tetragonal LaCoSn₆ in P4/mmm, at 1 GPa by r2SCAN+rVV10 → volume 25.5 Å³/atom
monoclinic Mn₃Fe₂Co in Pm by GGA-PBEsol → volume 10.7 Å³/atom
B19 Mg₀.₅Cd₀.₅ by GGA-PBEsol → volume 20.5 Å³/atom; vs measured: volume 21.31 Å³/atom (diffraction)
C12H8O4S4 in C2221, +1.2% biaxial strain in the (001) plane by r2SCAN+D3(BJ) → volume 10.9 Å³/atom; vs measured: unstrained C12H8O4S4 (C2221): volume 11.22 Å³/atom (293 K, diffraction)
orthorhombic Pt₅Ni₃ in Cmmm by MACE-MPA-0 (machine-learned potential) → volume 14.1 Å³/atom
MgAl2SiO6 in R-3 by MACE-MPA-0 (machine-learned potential) → volume 9.2 Å³/atom
CeRuFe in Imma by GGA-PBEsol → volume 16.1 Å³/atom
hexagonal Zr₃Co₂In₃ in P6̄2m by PET-OMat-S (machine-learned potential) → volume 19.1 Å³/atom
orthorhombic Ta₃Mn₂Ni in Cmmm by r²SCAN → volume 14.2 Å³/atom
tetragonal Ti₃Mo₅ in P4/mmm, +1.2% biaxial strain in the (110) plane by r2SCAN+SOC → volume 15.8 Å³/atom
W2CoAg in Pmm2, at 2 GPa by EAM (force field) → volume 15.8 Å³/atom
tetragonal TiTa₄Fe₅ in P4/mmm, +2.4% biaxial strain in the (001) plane by GGA-PBEsol → volume 13.9 Å³/atom